First-principles data

tetragonal SrLaGa4 (I-4m2) / PET-MAD-S 1.6 (machine-learned potential) (remark: without LO-TO splitting) / highest Γ-point phonon frequency 207 cm^-1
tetragonal KAgC2 (P4/mmm) / optB86b-vdW (remark: without LO-TO splitting) / highest Γ-point phonon frequency 1971 cm^-1 [measured: highest zone-centre phonon 1963 cm⁻¹ (Raman)]
tetragonal W2Mo2Si7Ge (I4mm), pressurized to 4.5 GPa / PBEsol (remark: without LO-TO splitting) / highest Γ-point phonon frequency 444 cm^-1
cubic WMnFeAl (F-43m), under biaxial strain of +2% in the (001) plane, other dimensions fixed / PBEsol (remark: without LO-TO splitting) / highest Γ-point phonon frequency 344 cm^-1
trigonal Ba2Ag (P-3m1) / HSE06 (remark: without LO-TO splitting) / highest Γ-point phonon frequency 86 cm^-1
monoclinic thionyl chloride (P2_1/m) / r2SCAN+D3(BJ) (remark: without LO-TO splitting) / highest Γ-point phonon frequency 1246 cm^-1
trigonal ZrSnSSe3 (P3m1), pressurized to 2 GPa / vdW-DF (remark: without LO-TO splitting) / highest Γ-point phonon frequency 290 cm^-1
trigonal SrCuO6I (P312), +1.5% [1-100] uniaxial strain, lateral dimensions fixed / HSE06 (remark: without LO-TO splitting) / highest Γ-point phonon frequency 727 cm^-1
monoclinic GaAl3N4 (C2/m), pressurized to 12 GPa / PBEsol (remark: without LO-TO splitting) / highest Γ-point phonon frequency 758 cm^-1
yuanjiangite (AuSn) / PBEsol (remark: without LO-TO splitting) / highest Γ-point phonon frequency 162 cm^-1
cubic ZrCo3B (Pm-3m), at the lattice parameters of ZrRh3B / MACE-MPA-0 (machine-learned potential) (remark: without LO-TO splitting) / highest Γ-point phonon frequency 460 cm^-1
hexagonal Ti2Te (P6_3/mmc) / HSE06 (remark: without LO-TO splitting) / highest Γ-point phonon frequency 337 cm^-1
InGa3P3Sb (P3m1) / SOGGA (remark: without LO-TO splitting) / highest Γ-point phonon frequency 365 cm^-1
CsMg4PAs2 (P4/mmm), -1% biaxial strain in the (100) plane / r2SCAN (remark: without LO-TO splitting) / highest Γ-point phonon frequency 327 cm^-1
trigonal Rh3As2 (P-3m1) / HSE06 (remark: without LO-TO splitting) / highest Γ-point phonon frequency 247 cm^-1
monoclinic ZrCu2 (P2_1/m), at the lattice parameters of ZrGe2 / HSE06 (remark: without LO-TO splitting) / highest Γ-point phonon frequency 209 cm^-1
L12-ordered CoPt3 / SevenNet-0 (machine-learned potential) (remark: without LO-TO splitting) / highest Γ-point phonon frequency 111 cm^-1
hexagonal copper(III) fluoride (P6_322), (10-10) plane strained biaxially by -2% / BLYP+D3(BJ) (remark: without LO-TO splitting) / highest Γ-point phonon frequency 495 cm^-1
cubic MnRhPtGa (F-43m) / PET-OMat-S (machine-learned potential) (remark: without LO-TO splitting) / highest Γ-point phonon frequency 216 cm^-1
orthorhombic strontium scandate (Ama2) / PBEsol (remark: without LO-TO splitting) / highest Γ-point phonon frequency 728 cm^-1
NiPbO3 (R-3) / PBEsol (remark: without LO-TO splitting) / highest Γ-point phonon frequency 660 cm^-1
TiRh2Zn (P4/mmm) / PET-MAD-S 1.6 (machine-learned potential) (remark: without LO-TO splitting) / highest Γ-point phonon frequency 280 cm^-1
tetragonal HfPdGe2 (P4/mmm) / rev-vdW-DF2 (remark: without LO-TO splitting) / highest Γ-point phonon frequency 203 cm^-1
trigonal GaSi5 (P-3m1) / PBEsol (remark: without LO-TO splitting) / highest Γ-point phonon frequency 297 cm^-1